Simulation summary

- MnS (Fm-3m): r2SCAN meta-GGA (remark: not the ground state) net moment 2.49 μB/atom
- CoNi3W8 (#221): DFT (PBEsol) net moment 0.18 μB/atom
- CsK7Fe2O6 (#12): PBE+U net moment 0.50 μB/atom
- CaIrO3 (#63), external pressure of 4 GPa: DFT (PBE) (remark: doubtful) net moment 0.12 μB/atom; vs observed: CaIrO3 (Cmcm) at ambient pressure: saturation moment per atom = 0.008 μB (polycrystal, 5 K, SQUID magnetometry)
- Tl2LiFeF6 (P-3m1): HSEsol net moment 0.50 μB/atom
- TiVO4 (#113), uniaxially strained by +2% along [110]: DFT (PBEsol) net moment 0.17 μB/atom
- Nb2TiMoO8 (#47): DFT (PBEsol) net moment 0.07 μB/atom
- Zr2Co3Pd3 (#194): DFT (PBE) net moment 0.31 μB/atom
- Sc6Ni7Tl8Ga8 (#225): DFT (PBE) net moment 0.00 μB/atom
- CrZn3Tl2Se4 (#115): rev-vdW-DF2 net moment 0.41 μB/atom
- Na5MnO4 (#31), ferromagnetic: HSEsol net moment 0.40 μB/atom
- LuPrSn6 (P4/mmm), +1.6% biaxial strain in the (001) plane, other dimensions held: DFT (PBE) net moment 0.31 μB/atom
- PdPt2Ni9 (#123): WC net moment 0.60 μB/atom
- VO (R-3m), -1% uniaxial strain along [0001]: PBE+U net moment 0.00 μB/atom
- MnPdPtNi (#47), external pressure of 4 GPa: DFT-LDA net moment 1.15 μB/atom
- MnCo2Pd (P4mm): DFT (PBEsol) net moment 1.85 μB/atom